Computed values

AgAl$_{4}$Sb$_{3}$Te$_{2}$ (space group I$\bar{4}$m2); r2SCAN+rVV10; shear modulus: 24 GPa; Young's modulus: 62 GPa
omega-Zr; r2SCAN+D4; shear modulus: 50 GPa; Young's modulus: 127 GPa; vs experimental value: shear modulus = 45.1 GPa (ultrasonic interferometry at 6.9-10.9 GPa), Young's modulus = 118.3 GPa (ultrasonic velocities)
Sn3As2Se (space group Immm); r2SCAN; shear modulus: 27 GPa; Young's modulus: 72 GPa
Ga$_{4}$Ge$_{3}$SiSe$_{4}$ (space group P$\bar{3}$m1); r2SCAN+D4; shear modulus: 24 GPa; Young's modulus: 59 GPa
NaCaI$_{3}$ (space group R$\bar{3}$); r2SCAN; shear modulus: 7 GPa; Young's modulus: 18 GPa
Cu$_{2}$ScO$_{4}$ (space group C2/c); r2SCAN+U; shear modulus: 79 GPa; Young's modulus: 207 GPa
MnFeO3 (space group P21); r2SCAN+U; shear modulus: 63 GPa; Young's modulus: 168 GPa
Sr$_{5}$Nb$_{4}$O$_{15}$ (space group P321); r2SCAN; shear modulus: 62 GPa; Young's modulus: 160 GPa
Rh$_{2}$MnGa (space group Fm$\bar{3}$m); r2SCAN; shear modulus: 95 GPa; Young's modulus: 246 GPa
CrHfSbO$_{6}$ (space group P$\bar{3}$1c); r2SCAN+U; shear modulus: 118 GPa; Young's modulus: 299 GPa
Ba$_{2}$La$_{4}$Mg$_{3}$HfTa$_{2}$O$_{18}$ (space group P2$_{1}$/c); r2SCAN; shear modulus: 81 GPa; Young's modulus: 206 GPa
Sr$_{2}$TiTaO$_{6}$ (space group Fm$\bar{3}$m); r2SCAN+rVV10; shear modulus: 111 GPa; Young's modulus: 279 GPa
CoAsO$_{4}$ (space group Cmmm); r2SCAN; shear modulus: 146 GPa; Young's modulus: 369 GPa
ScNbB$_{4}$ (space group P6/mmm); r2SCAN; shear modulus: 244 GPa; Young's modulus: 549 GPa
WCoPt (space group Imm2); PBEsol; shear modulus: 136 GPa; Young's modulus: 357 GPa
Li$_{2}$CaAg$_{4}$ (space group I4/mmm); r2SCAN; shear modulus: 18 GPa; Young's modulus: 48 GPa
MnPd$_{2}$F$_{6}$ (space group C2/m); r2SCAN+U; shear modulus: 19.1 GPa; Young's modulus: 49.8 GPa
BaW$_{6}$Br$_{3}$Cl$_{11}$ (space group R3); r2SCAN; shear modulus: 4 GPa; Young's modulus: 10 GPa
RuOsIr$_{4}$Zn$_{2}$Ga$_{4}$Ge$_{4}$ (space group Pnn2); r2SCAN; shear modulus: 86 GPa; Young's modulus: 222 GPa
HfZrN$_{2}$ (space group P4/mmm); r2SCAN; shear modulus: 163 GPa; Young's modulus: 409 GPa
Ba$_{4}$MgTiNb$_{2}$O$_{12}$ (space group R$\bar{3}$m); r2SCAN; shear modulus: 94 GPa; Young's modulus: 234 GPa
Ba2MnTaO6 (space group I4/mmm); r2SCAN+U; shear modulus: 89 GPa; Young's modulus: 222 GPa
Ta$_{2}$NbB$_{2}$ (space group P4/mbm); r2SCAN; shear modulus: 192 GPa; Young's modulus: 464 GPa
Zn$_{3}$MoO$_{6}$ (space group R3); r2SCAN+U; shear modulus: 34 GPa; Young's modulus: 92 GPa